Simulation summary

Calculations on Co2RhNiP2 (space group P-62m) (+2% uniaxial strain along [0001], other dimensions held) with PBE yield a largest atomic spin magnetic moment of 0.563 Bohr magnetons, an E_strained − E_unstrained of 2.813 meV atom⁻¹ and a σ (uniaxial, tension positive) of 3.842 GPa. Calculations on a nanosheet of ordered Mo0.5W0.5S2 (+1.5% uniaxial strain in its plane, at right angles to a shortest lattice vector) with PBE yield an electron effective mass m* of 0.38 m_0. Calculations on Hf3Ge (space group Pm-3n) (on the lattice of Nb3Ge) with PET-OMat-S (machine-learned potential) yield a longitudinal wave velocity of the polycrystalline aggregate of 4.536 km/s, a vt (polycrystal) of 2.304 km/s and a Debye temperature from elastic constants of 297.4 K. Calculations on Pt4GeSi (space group C2/m) (at 6 GPa) with r²SCAN yield a mean density of states in a window of roughly ±0.2 eV centred on EF of 0.230 states/eV per atom. Calculations on Sr2HfSnO6 (space group P4/m) with PW91 yield a direction-averaged hole mass mh (harmonic mean) of 1.171 m_0. Calculations on In2Si2O7 (space group C2/m) (+2.25% biaxial strain in the (100) plane) with PBE yield a lattice constant a of 6.612 Å, a cell length b of 8.950 Å, a c lattice constant of 4.872 Å, a ρ of 4.716 g cm⁻³, a mean nearest-neighbour distance of 1.744 Å and a minimum first-shell coordination distance d_min of In of 2.168 Å. As measured, In2Si2O7 (C2/m) has a = 6.626, b = 8.604, c = 4.707 Å (single crystal, 300 K, single-crystal X-ray diffraction, on the paper's own axes). As measured, unstrained In2Si2O7 (C2/m) has a density of 5112 kg/m³, or 5.112 g/cm³. With r2SCAN+D3(BJ), we obtain for ZrSeS (space group P3m1) a ρ of 4.591 g cm⁻³, a mean nearest-neighbour distance of 2.604 Å, a lattice constant a of 3.729 Å, a c lattice constant of 12.15 Å and a ⟨dNN⟩ (Zr site, 6-fold coordination) of 2.626 Å. Calculations on CuAlO2 (space group P4mm) with PBEsol yield a mean density of states in a window of roughly ±0.2 eV centred on EF of 0.288 states/eV per atom and an average electron speed at the Fermi level of 1.779 10⁵ m/s.